{"compound": "B2 ScAg", "space_group": "Pm3̄m, No. 221", "expt.": "a = 3.412 Å (experimental lattice constant quoted from earlier work)", "method": "optB88-vdW", "lattice parameter a [Å]": 3.416}
{"compound": "PbFCl-type BaClF", "expt.": "a = 4.39, c = 7.23 Å (E0_1 type)", "method": "MS2", "lattice parameter a [Å]": 4.401, "unit cell dimension c [Å]": 7.217}
{"compound": "A15 Mo₃Ga", "space_group": "Pm3̄n, No. 223", "expt.": "a = 4.943 Å (β-W type)", "method": "optB88-vdW", "lattice parameter a [Å]": 4.966}
{"compound": "Ba₂B₁₀O₁₇", "space_group": "P1̄, No. 2", "method": "RPBE", "remark": "it relaxed far from the starting structure", "lattice parameter a [Å]": 6.882, "unit cell dimension b [Å]": 10.413, "unit cell dimension c [Å]": 10.442, "unit-cell parameter α [°]": 74.58, "unit-cell angle β [°]": 82.36, "unit-cell parameter γ [°]": 71.48}